Simulation summary

Experiment gives K3Ir2O6 (R-3) a = 10.791, c = 10.505 Å (100 K, diffraction).
Task: estimate the r2SCAN meta-GGA result for K$_{3}$Ir$_{2}$O$_{6}$ [R-3].
Answer: cell parameter a 10.81 angstrom and cell length c 10.59 angstrom

Q: What does r2SCAN meta-GGA give for a neutral V$_{Si}$ center (next to 4 Ni and 6 Si) in TiNiSi$_{4}$ [C2/m] (36-atom host supercell)?
A: The average outward relaxation of the first-neighbor shell around the defect is -0.022 angstrom and the maximum atomic displacement in the host lattice is 0.062 angstrom.

Task: estimate the DFT (PBEsol) result for W$_{2}$MoN$_{3}$(11-20) [P-6m2] (film 5.7 angstroms in thickness).
Answer: mean distance to the closest neighbouring atom 2.078 angstrom, film thickness t from the outermost nuclear positions 4.116 angstrom and shortest interatomic distance d$_{min}$ 2.041 angstrom

Q: What does DFT (PBEsol) give for Zr$_{2}$PtSi$_{2}$(100) [Immm] (film 3.8 angstroms in thickness)?
A: The E$_{surf}$ is 2.41 J/m2.

Q: What does r2SCAN meta-GGA give for SrMg$_{2}$PtGa(100) [I4mm] (film 6.6 angstroms in thickness) (remark: doubtful)?
A: The DOS within ~0.2 eV of E$_{F}$ is 0.525 states/eV per atom.

Task: estimate the TASK result for a Ru$_{Se}$ center (site 1 of 2) in epsilon-InSe [P-6m2] (1 of 16 replaced).
Answer: cell spin magnetic moment 2 μ_B and maximum local spin moment 1.890 μ_B

Q: What does HSE06 hybrid DFT give for a two-dimensional (2D) nanosheet of NpSeO$_{5}$ (remark: doubtful)?
A: The calculated widest DOS gap near the Fermi level E$_{F}$ is 3.433 eV.

Task: estimate the DFT-LDA result for CuAl4 [I4/mmm].
Answer: DOS within ~0.2 eV of E$_{F}$ 0.343 states/eV per atom

Q: What does HISS give for LaCo2 [P6/mmm] (remark: doubtful: the cells may be in different spin or electronic states, so their differences needn't come from the stated change)?
A: The DOS within ~0.2 eV of E$_{F}$ is 0.430 states/eV per atom, the near-E$_{F}$ spin polarization is -17.20 % and the maximum local spin moment is 1.873 μ_B.

Q: What does r2SCAN meta-GGA give for the (100) surface of NbZnGa [P4/nmm] (3.7 Å film)?
A: The work function is 4.23 eV.

Q: What does evGW0@r2SCAN give for Al$_{3}$N$_{2}$P [Cm]?
A: The calculated widest DOS gap near the Fermi level E$_{F}$ is 1.368 eV and the calculated energy separation between the highest filled and lowest empty states is 1.368 eV.

Task: estimate the r2SCAN meta-GGA result for a neutral Cl vacancy (4-fold site) in a sheet of LiZnCl3 (40-atom cell) (remark: doubtful).
Answer: E$_{vac}$ − E$_{VBM}$ 5.20 eV